{"formula": "CsTaWN4", "sg": "No. 166", "xc": "G0W0@r2SCAN", "calculated band gap by G0W0 [eV]": 3.08}
{"formula": "X1 phase yttrium orthosilicate", "xc": "G0W0@r2SCAN", "calculated band gap by G0W0 [eV]": 7.54, "measured": "Y2SiO5 (C2/c): optical gap = 6.69 eV (8 K)"}
{"formula": "Ca2(CN2)F2", "sg": "P-3m1", "xc": "G0W0@r2SCAN", "calculated band gap by G0W0 [eV]": 6.80}
{"formula": "Rb6ZnAs2Te", "sg": "No. 166", "xc": "G0W0@r2SCAN", "calculated band gap by G0W0 [eV]": 2.03}
{"formula": "Tl3Zn2Ta3O14", "sg": "No. 166", "xc": "G0W0@r2SCAN", "calculated band gap by G0W0 [eV]": 1.70}
{"formula": "PbSn9O20", "sg": "No. 65", "xc": "G0W0@r2SCAN", "calculated band gap by G0W0 [eV]": 2.85}
{"formula": "ZnSbO3F", "sg": "No. 71", "xc": "G0W0@r2SCAN", "calculated band gap by G0W0 [eV]": 3.70}
{"formula": "ordered Ga1.5Al0.5O3", "sg": "No. 33", "xc": "G0W0@r2SCAN", "calculated band gap by G0W0 [eV]": 5.71, "measured": "Ga1.5Al0.5O3 (alloy, monoclinic beta, C2/m): band gap = 5.15 eV (film, XPS energy loss onset)"}
{"formula": "Ca3SiO4(O2)", "sg": "C2/c", "xc": "G0W0@r2SCAN", "calculated band gap by G0W0 [eV]": 6.93}
{"formula": "Ra2Ba2O(O2)3", "sg": "No. 129", "xc": "G0W0@r2SCAN", "calculated band gap by G0W0 [eV]": 3.82}
{"formula": "MgAlGeN3", "sg": "Cc", "xc": "G0W0@r2SCAN", "calculated band gap by G0W0 [eV]": 5.12}
{"formula": "Ga6SbIO14F2", "sg": "No. 12", "xc": "G0W0@r2SCAN", "calculated band gap by G0W0 [eV]": 3.23}
{"formula": "(H3O)Ti2O3(HF)F3·2H2O", "sg": "No. 2", "xc": "G0W0@r2SCAN", "calculated band gap by G0W0 [eV]": 5.28}
{"formula": "TmMgScCS2", "sg": "No. 156", "case": "against: TiO2", "xc": "G0W0@r2SCAN", "remark": "4f levels left out", "calculated band gap by G0W0 [eV]": 1.42}
{"formula": "BaZn3O4", "sg": "No. 152", "xc": "G0W0@r2SCAN", "calculated band gap by G0W0 [eV]": 3.49}
{"formula": "Cs2K2MgIn2As4", "sg": "No. 49", "xc": "G0W0@r2SCAN", "calculated band gap by G0W0 [eV]": 1.79}
{"formula": "In4Ga3O9(AsO4)", "sg": "No. 148", "xc": "G0W0@r2SCAN", "calculated band gap by G0W0 [eV]": 3.12}
{"formula": "KNaGa2Ti4O12", "sg": "No. 15", "xc": "G0W0@r2SCAN", "calculated band gap by G0W0 [eV]": 5.40}
{"formula": "Cd3TeS2", "sg": "No. 43", "xc": "G0W0@r2SCAN", "calculated band gap by G0W0 [eV]": 1.91}
{"formula": "GaAlAs2O8", "sg": "No. 2", "xc": "G0W0@r2SCAN", "calculated band gap by G0W0 [eV]": 5.08}
{"formula": "orthorhombic lanthanum gallate", "sg": "No. 62", "xc": "G0W0@r2SCAN", "calculated band gap by G0W0 [eV]": 5.92, "measured": "band gap = 4.4 eV"}
{"formula": "Cs3Al2H3F6", "sg": "No. 176", "xc": "G0W0@r2SCAN", "calculated band gap by G0W0 [eV]": 7.21}
{"formula": "CaSi2O5", "sg": "No. 14", "case": "atoms: as cut", "xc": "G0W0@r2SCAN", "calculated band gap by G0W0 [eV]": 8.35}
{"formula": "TlHo3(AsO4)4", "sg": "Pmmn", "xc": "G0W0@r2SCAN", "remark": "4f levels left out", "calculated band gap by G0W0 [eV]": 4.92}